- B2 YRh (No. 221): PBEsol V/N 19.4 Å³/atom; vs experiment: volume = 19.77 Å³/atom (diffraction)
- ordered Hg0.5Zn0.5S (No. 156): PET-MAD-S 1.6 (machine-learned potential) V/N 22.7 Å³/atom
- AlB5N6 (No. 189): rVV10 V/N 9.8 Å³/atom
- LaCu4Ni (Cmmm): PET-OMat-S (machine-learned potential) V/N 15.4 Å³/atom
- Hf3ZrN2 (Amm2): rev-vdW-DF2 V/N 15.5 Å³/atom
- SrMg2Ag (No. 123): MACE-MPA-0 (machine-learned potential) V/N 26.6 Å³/atom
- NiIrSi2 (No. 31): PBEsol V/N 13.1 Å³/atom
- Al3P2As (No. 156): MACE-MPA-0 (machine-learned potential) V/N 21.5 Å³/atom
- ferroelectric LiNbO3: PET-OMat-S (machine-learned potential) V/N 11.1 Å³/atom; vs experiment: volume = 10.55 Å³/atom (diffraction)
- Te2Se (No. 5): rVV10 V/N 32.2 Å³/atom
- ordered Ge0.5Si0.5O2 (No. 65): rigid-ion Morse (force field) V/N 8.9 Å³/atom
- ordered AlSb0.25As0.75 (No. 215): r²SCAN V/N 24.4 Å³/atom
- Pt6LiPd3 (Pm): PET-OMat-S (machine-learned potential) V/N 15.2 Å³/atom
- K2TaNbO6 (No. 160): PBEsol V/N 12.7 Å³/atom
- MgGeP2 (No. 122): PBE V/N 22.6 Å³/atom
- InSb: MACE-MPA-0 (machine-learned potential) V/N 36.1 Å³/atom; vs experiment: volume = 33.98 Å³/atom (diffraction)